First-principles data

r²SCAN run on ZrPt5Zn4 (P4/mmm, #123) finished: site moments (Zr) = 0.29 μB
r²SCAN run on EuCuAs (P6_3/mmc, #194) finished: site moments (Eu) = 6.82 μB, site moments (As) = -0.06 μB [measured: ordered moment 6.95 μB (for Eu, at 1.5 K, by neutron diffraction, on a powder)]
r2SCAN+rVV10 run on MnGeTe4 (P2/m, #10) finished: site moments (Mn) = 3.46 μB
r²SCAN run on LiEu4B3N6 (Im-3m) finished: site moments (Eu) = 6.72 μB
r²SCAN run on EuAmO4 (R-3m, #166) finished: site moments (Eu) = 5.98 μB, site moments (Am) = 4.22 μB
r²SCAN run on Sr2Gd2Ge2O (I4/mmm, #139) finished: site moments (Gd) = 6.92 μB, site moments (Ge) = -0.11 μB, site moments (O) = -0.04 μB
r²SCAN run on Cu3Ni3S8 (R-3m, #166) finished: site moments (Ni) = 0.45 μB
r2SCAN+U run on Cs2MnF6 (Fm-3m) finished: site moments (Mn) = 2.50 μB
r²SCAN run on PuBO3 (P2_1/m, #11) finished: site moments (Pu) = 4.44 μB
r2SCAN+rVV10 run on LiTcBr6 (C2/m, #12) finished: site moments (Tc) = 1.79 μB
r2SCAN+rVV10 run on Sr2PaCl8 (C2/m, #12) finished: site moments (Pa) = 0.92 μB
r²SCAN run on Fe6Co (R-3m, #166) finished: site moments (Co) = 1.93 μB